We ran evGW0 from r²SCAN on InAlO3 in P6_3/mmc and found that its least direct gap by evGW0 is 5.48 eV.
When Ba2ZnSe3 in Pnma is calculated with evGW0 from r²SCAN, the least direct gap by evGW0 is 3.36 eV.
We ran evGW0 from r²SCAN on Ca2SnSe4 in Cmmm and found that its least direct gap by evGW0 is 1.82 eV.
When Al4CO4 in Cmc2_1 is calculated with evGW0 from r²SCAN, the least direct gap by evGW0 is 6.66 eV.
When H2S5 in C2/c is calculated with evGW0 from r²SCAN, the least direct gap by evGW0 is 4.87 eV.
When K3BAs2 in C2/c is calculated with evGW0 from r²SCAN, the least direct gap by evGW0 is 3.32 eV.
When CF4 in C2/c is calculated with evGW0 from r²SCAN, the least direct gap by evGW0 is 16.33 eV.
We ran evGW0 from r²SCAN on Ga2AlN3 in Cmc2_1 and found that its least direct gap by evGW0 is 4.60 eV. Measurements on Ga2AlN3 (alloy, P63mc) find a band gap of 4.09 eV (film, photoluminescence peak).
We ran evGW0 from r²SCAN on SiClF3 in Cmc2_1 and found that its least direct gap by evGW0 is 11.46 eV.
We ran evGW0 from r²SCAN on zircon-type NbBO4 and found that its least direct gap by evGW0 is 4.59 eV.
We ran evGW0 from r²SCAN on Zn4O3S in I-42m and found that its least direct gap by evGW0 is 2.89 eV.
We ran evGW0 from r²SCAN on pyrite-type RuS2 in Pa-3 and found that its least direct gap by evGW0 is 1.29 eV. In the lab, it shows a smallest direct gap of 1.85 eV.
We ran evGW0 from r²SCAN on Y4Zr3O12 in P-1 and found that its least direct gap by evGW0 is 6.74 eV.
When CH4O2N2 in P2_12_12_1 is calculated with evGW0 from r²SCAN, the least direct gap by evGW0 is 9.42 eV.
When zircon-type YPO4 is calculated with evGW0 from r²SCAN, the least direct gap by evGW0 is 9.64 eV. Measurements on it find an optical gap of 8.55 eV (powder, 7 K, exciton peak in VUV luminescence excitation spectrum).